DFT results

formula  symmetry  system  functional  result  experiment
α-NiMoO4  C2/m  -  DFT-r2SCAN  largest spin moment on one atom 1.659 μB  ordered moment = 1.62 μB (for Ni, 1.5 K, neutron powder diffraction)
wurtzite-derived Mg2N3P  -  Au-on-P substitution, 1 in 6  SCAN  theoretical widest gap near the Fermi level 2.643 eV; theoretical gap between filled and empty levels 0.447 eV  undoped Mg2N3P (Cmc21): band gap = 5.0 eV (powder, diffuse reflectance)
Co4Al13  Pnnm  Si substituting for Al (site 8 of 15), 1 in 78  r²SCAN+rVV10  substitution energy 0.54 eV  -
Ga7N8Se  Cm, monoclinic  far pair  DFT-r2SCAN  interaction energy of the pair (negative for attraction) -0.604 eV  -
SSc2Te  P63/mmc, hexagonal  -  DFT-PBEsol  energy of formation -1.68 eV/atom  -
AgAlO8S2  C2/m, monoclinic  -  DFT-PBEsol  highest zone-centre vibration of the computed cell 1222 cm⁻¹  -
Ga3Mn2  P4/m, tetragonal  Pb-on-Ga substitution (next to 8 Ga and 4 Mn), 1 in 18  DFT-PBEsol  density of states within about 0.4 eV of the Fermi level 0.567 states/eV per atom; spin polarisation near the Fermi level -15.36 %; net spin moment of the cell 29.95 μB; largest spin moment on one atom 2.736 μB  -
Br2Cs2I4Nb  I4/mmm, tetragonal  Bi-on-Nb substitution, 1 in 4  DFT-r2SCAN  substitution energy 0.13 eV  -